First-principles data

compound; space group; system; observed; functional; remark; result
Co₈NiPd; P3m1; -; -; PET-OMat-S (machine-learned potential); -; cell volume per atom 11.4 Å³/atom
Ni₂Cu; Immm; -; -; PBEsol+DMFT; -; "largest paramagnetic-state d-shell local moment at long times 0.311 μB; largest equal-time local magnetic moment of any d shell 1.015 μB; quasiparticle mass enhancement 1/Z 2.249"
Ge₃Bi₂Te₆; R3m; +1.5% [112̄0] uniaxial strain, lateral dimensions fixed; unstrained Ge3Bi2Te6 (R-3m): band gap = 0.24 eV (0 K, intrinsic conductivity against temperature); rev-vdW-DF2; -; computed energy gap 0.00 eV
Cu₂HgSiS₄; I4̄2m; pressure: 4 GPa; -; OFR2; -; electron effective mass 0.17 m_0
LiCd₂GaS₄; I4̄; +4.5% biaxial strain parallel to (001); -; GLLB-SC; -; electron effective mass 0.24 m_0
Cs₂FeBrF₆; I4/mmm; uniaxially strained by +2.4% along [110]; -; HSE06 hybrid DFT; -; computed energy gap 3.23 eV
Ti₅Cd₂; C2/m; -; -; PET-OMat-S (machine-learned potential); without LO-TO splitting; maximum zone-center phonon frequency (no LO-TO splitting) 237 cm⁻¹
Ti5Ga; Cmmm; -; -; DFT (PBEsol); -; cell volume per atom 16.1 Å³/atom
MgHfTiO5; Cmc21; +1.6% biaxial strain in the (001) plane; -; MACE-MPA-0 (machine-learned potential); -; cell volume per atom 12.9 Å³/atom
K₃SbO₄; P4̄3n; -3% biaxial strain parallel to (001); -; HSE06 hybrid DFT; -; "computed smallest direct gap 4.550 eV; ΔE vs. the undeformed cell 9.734 meV atom⁻¹; mean in-plane stress (negative in compression) -2.468 GPa"
Ta₂Sn₃S₁₀; P3̄m1; with the lattice vectors of Ta₂Sn₃Se₁₀; -; rev-vdW-DF2; -; computed energy gap 0.00 eV
SrHOCl; P63mc; +1.5% biaxial strain in the (11-20) plane; -; sX-LDA; -; computed energy gap 5.90 eV